SevenNet-l3i5 (machine-learned potential) gives BaSrCa2Sb2O (I4mm) a formation enthalpy of -1.7 eV/atom.
EAM (force field) predicts that Co2Ag3Ni3 (Amm2) (remark: without LO-TO splitting) has a maximum zone-center phonon frequency (no LO-TO splitting) of 256 1/cm.
GW (G₀W₀@PBE) predicts that MnV (Pm-3m) has a calculated energy band gap of 0.0 eV.
r²SCAN predicts that K2Au2TiTe4 (C222) has a hole conductivity effective mass (directional harmonic mean) of 0.564 m0 and a median energy of optical transitions of 2.883 eV.
GGA-PBEsol gives CN (Pnnm) an incompressibility of 356 GPa. Experiment gives it a bulk modulus of 365 GPa (single crystal, single-crystal XRD on decompression).
r²SCAN+D3(BJ) gives C4H5N3O2 (P1) (at 3 GPa) a calculated energy band gap of 2.2 eV.
GGA-PBEsol gives RuGe3O8 (Immm) a magnetic moment per atom of 0.2 μB/atom.
HSE gives CuAlSSe (Pc) (P1 order with 50% unlike pairs) a density of 4.141 g/cm3, an average nearest-neighbor distance of 2.311 Å, an a of 6.622 Å, a b-axis lattice constant of 7.770 Å, a c of 6.620 Å and a conventional unit cell angle β of 108.3 deg.
EAM (force field) predicts that TiTa2Mo (Fm-3m) has a Debye temperature (elastic) of 296.4 K.
MS1 gives Zr2CoSi2 (Immm) a calculated energy band gap of 0.0 eV.
GGA-PBEsol predicts that Fe4CoAl5 (P4/mmm) has a density of 6.050 g/cm3, an average nearest-neighbor distance of 2.455 Å, an a of 2.836 Å, a c of 14.24 Å and an average distance from the Co site to its 8 nearest neighbors of 2.461 Å.
MACE-MPA-0 (machine-learned potential) predicts that Li2ZnBr2I2 (P1) (+2% uniaxial strain along [010]) has an average volume per atom of 33 Å^3/atom.
r²SCAN+D3(BJ) gives CHN (I4mm) (at 2 GPa) a median energy of optical transitions of 9.281 eV.
RPA@r²SCAN gives Rh4CuAl3 (R-3m) a formation enthalpy of -0.9 eV/atom.
r²SCAN predicts that C4H5N3O5 (P-1) has a calculated energy band gap of 2.8 eV.
MACE-MPA-0 (machine-learned potential) gives InMnVF6 (P312) (-1.2% uniaxial strain along [11-20]) an average volume per atom of 18 Å^3/atom.